DFT results

Q: What does DFT-r2SCAN give for GaAlSb2 (P3m1)?
A: The atomic volume is 29.2 Å3/atom.

As measured, ZrV2O7 (Pa-3) has a static permittivity of 15.8 (ceramic, 298 K, above 10 MHz, excluding ionic relaxation and grain-boundary polarisation).
Q: What does DFT-HSE06 give for cubic zirconium vanadate (Pa-3, cubic)?
A: The static εr is 17.8.

Task: estimate the DFT-r2SCAN result for D019 Fe3Ge (P63/mmc).
Answer: current spin polarization 67 %, smallest unscreened plasma frequency for any polarisation direction 4.54 eV, largest principal value of the plasma frequency tensor 5.50 eV, ρλ 11.2 10⁻¹⁶ Ω m², ρλ along the best axis 8.9 10⁻¹⁶ Ω m² and ρλ along the worst axis 12.9 10⁻¹⁶ Ω m²

Task: estimate the r2SCAN, harmonic result for RuRhSb2 (Pmc21, orthorhombic) (element: Sb).
Answer: one-dimensional root-mean-square displacement of antimony at 298 K from r2SCAN 0.065 Å

Q: What does a learned potential, harmonic, on a structure that the potential relaxed and DFT didn't give for TcCoSi (P4/nmm, tetragonal)?
A: The lowest zone-center optical phonon frequency (MLIP, imaginary shown as negative) is 180 cm-1, the ML-potential frequency of the top Gamma-point phonon excluding the LO shift is 435 cm-1, the lowest vibrational wavenumber among modes that double the unit cell (machine-learned force field, negative when imaginary) is -40 cm-1, the largest imaginary phonon frequency from a machine-learning potential (given as negative, 0 if none) is -40 cm-1 and the maximum phonon frequency (machine-learning potential) is 451 cm-1.

Q: What does rev-vdW-DF2 give for Cs2CuInCl6 (R3m, rhombohedral)?
A: The formation energy per atom is -1.54 eV per atom.

Q: What does DFT-r2SCAN give for Li2HgOF2 (Cmc21)?
A: The formation energy per atom is -2.13 eV per atom.

Task: estimate the DFT-r2SCAN result for KAuTe (Pmma, orthorhombic).
Answer: ρ 5.52 g/cm3, energy above the lowest-energy combination of other phases 11 meV per atom and E_coh 2.94 eV per atom

Task: estimate the DFT-r2SCAN result for ThOs2Ge2 (P4/nmm).
Answer: formation energy per atom -0.41 eV per atom

Task: estimate the r2SCAN+rVV10 result for Li2HgO2 (I4/mmm, tetragonal).
Answer: ρ 7.22 g/cm3, energy above the lowest-energy combination of other phases 100 meV per atom and E_coh 3.32 eV per atom

Task: estimate the r2SCAN+rVV10 result for potassium calcium iodide (Pnma, orthorhombic).
Answer: mh* along the heaviest direction 8.94 m0, splitting between the top two valence bands at the VBM 0.07 eV, smallest splitting between the lowest and next conduction bands near the conduction band minimum 0.00 eV, smallest energy separation to the next band among states near the valence band maximum 0.00 eV, magnitude of the exchange splitting of the conduction band edge 0.00 eV and splitting between the spin-up and spin-down valence band maxima 0.00 eV

Task: estimate the HSE06 with spin-orbit coupling result for Tl2SnI4 (Pbam, orthorhombic).
Answer: HSE06 direct–fundamental gap difference including SOC 0.04 eV and spin–orbit lowering of the HSE06 gap Eg 0.15 eV

Q: What does DFT-r2SCAN give for Cd4TlP3 (P4/mmm, tetragonal)?
A: The magnetization M is 0.00 μB/atom.

As measured, TeO2 (alpha, tetragonal paratellurite, P41212) has an electronic permittivity of 5.38 (single crystal, along c, 300 K, FT-IR reflectance).
Task: estimate the DFT-r2SCAN result for γ-TeO2 (P212121).
Answer: electronic contribution to the dielectric constant from r2SCAN 4.56

Task: estimate the PBEsol, with HSE06's band energies result for MgCd2P2 (P-3m1) (carriers: electrons).
Answer: relative contribution of acoustic phonons to the electron resistivity 0.0 % and m*_DOS (electrons, HSE06 bands) 0.78 m0

Experiment gives Mg(OH)2 (P-3m1) an electronic permittivity of 2.5 (brucite, single crystal, along c, square of measured refractive index).
Q: What does DFT-r2SCAN give for brucite magnesium hydroxide (P-3m1, trigonal)?
A: The electronic contribution to the dielectric constant from r2SCAN is 2.53.

Task: estimate the r2SCAN+rVV10 result for TlLaSe2 (P63/mmc, hexagonal).
Answer: magnetization M 0.00 μB/atom

Q: What does DFT-r2SCAN give for Li2PdAg2 (R-3m)?
A: The formation energy per atom is -0.21 eV per atom.

Q: What does r2SCAN+rVV10 give for Th2Rh (I4/mcm, tetragonal)?
A: The formation energy per atom is -0.58 eV per atom.

Q: What does r2SCAN+rVV10 give for Ca2AsCl (R-3m, rhombohedral)?
A: The ρ is 3.03 g/cm3, the energy above the lowest-energy combination of other phases is 24 meV per atom and the E_coh is 4.15 eV per atom.

Q: What does r2SCAN with independent particles and G0W0's gap, at 157 nm give for cubic perovskite cesium calcium fluoride (gap: G0W0, wavelength: 157, thickness: 500)?
A: The refractive index at 157 nm (for photon energies below the direct gap) is 1.56 and the Δn at 157 nm (for hν < direct Eg) is 0.000.

Q: What does DFT-HSE06 give for HfTiCl4 (Pmn21, orthorhombic)?
A: The calculated smallest direct band-gap energy Eg,dir is 1.07 eV.

Task: estimate the DFT-r2SCAN result for Th3IrBe2Al3 (P-62m, hexagonal).
Answer: atomic volume 20.2 Å3/atom

Task: estimate the DFT-r2SCAN result for NaZn2GaO4 (I-42m, tetragonal).
Answer: conduction-band density of states effective mass 0.28 m0, effective electron mass mn* in the direction of lowest mass 0.27 m0, largest principal value of the conduction-band effective mass tensor 0.29 m0, energy separation to the next conduction band at the CBM 4.34 eV, hole DOS mass 1.52 m0 and hole effective mass in the lightest direction 0.97 m0

Task: estimate the r2SCAN+rVV10 result for Cs3As5O9 (P31m, trigonal).
Answer: magnetization M 0.00 μB/atom

Q: What does r2SCAN with independent particles and HSE06's gap, at long wavelengths give for ScSCl (Pmmn, orthorhombic)?
A: The IPA birefringence Δn(0) in the static limit is 0.232 and the zero-frequency IPA refractive index n(0) is 2.19.

In the lab, ZrO (Fm-3m) shows a volume of 12.33 Å³/atom (diffraction).
Task: estimate the DFT-r2SCAN result for hexagonal ZrO (P-62m).
Answer: atomic volume 12.8 Å3/atom

Q: What does r2SCAN, of the electrons alone, at long wavelengths give for Cu2GeS3 (Cmc21)?
A: The real part of the refractive index is 3.197 and the birefringence is 0.212.

In experiments on Na2S2O3 (P21/c), the volume is 16.00 Å³/atom (diffraction).
Q: What does r2SCAN+rVV10 give for sodium thiosulfate (Cm, monoclinic)?
A: The atomic volume is 18.3 Å3/atom.

Task: estimate the DFT-r2SCAN result for CaMgPb2 (Fm-3m, cubic).
Answer: photon-energy span of the hyperbolic band 0.00 eV, metric chroma (C*) 26, color coordinate L* 85, a* value 10, b* color value (+ yellow, − blue) 24 and lowest plasma energy ħω_p over all polarisations 7.99 eV

Q: What does DFT-r2SCAN give for SrCo4Si2P10 (Pnnm, orthorhombic)?
A: The magnetization M is 0.00 μB/atom.

Experiment gives BaTi(BO3)2 (R-3) a volume of 11.92 Å³/atom (diffraction).
Task: estimate the DFT-r2SCAN result for dolomite-type barium titanium borate.
Answer: atomic volume 12.0 Å3/atom